Computed values

crystal; symmetry; case; measured; functional; calculated VBM–CBM gap [eV]
Cd₃SSeTe; Imm2; +2% equibiaxial strain in (001), other strain components zero; -; PBE; 0.39
indium gallium sulfide (InGaS₂); -; ultrathin sheet; -; HSE06; 3.10
CoAu₂Cu intermetallic; C2/m; -; -; WC; 0.00
niobium vanadium oxide (NbV₃O₈); C2/m; -; -; SCAN; 0.00
scandium gallium nitride (Sc₅GaN₆); P4/mmm; -; -; PBEsol; 0.00
calcium aluminum titanium oxide (CaAl₂TiO₆); R32; -; -; rSCAN; 2.57
Pb2ZrHfO6; R3m; +0.8% uniaxial strain along [0001]; -; WC; 2.99
SnSiO₄; F-43m; -; -; HSE06@PBE; 4.89
calcium lead titanium oxide (CaPbTi₂O₆); P4/mmm; -; -; HSE06; 3.25
TaNbCN; P3m1; on the lattice of TaMoCN; -; PBEsol; 0.00
Hg₄Pb₄S₇Se; Cm; -; -; PBE; 1.04
manganese titanium chloride (MnTiCl₆); -; ultrathin sheet; -; HSEsol; 2.35
copper cadmium gallium oxide (CuCdGaO₃); P3m1; -; -; r²SCAN+D4; 0.00
AlB₂N₃; P6₃mc; -; -; r2SCAN; 4.37
palladium aluminum germanide (PdAl₂Ge₂); P-3m1; -; -; PBE; 0.00
gallium aluminum oxide (GaAl₃O₆); R3; -; GaAl3O6 (alloy, R-3c): band gap = 7.88 eV (film, XPS energy-loss onset); MS2; 5.19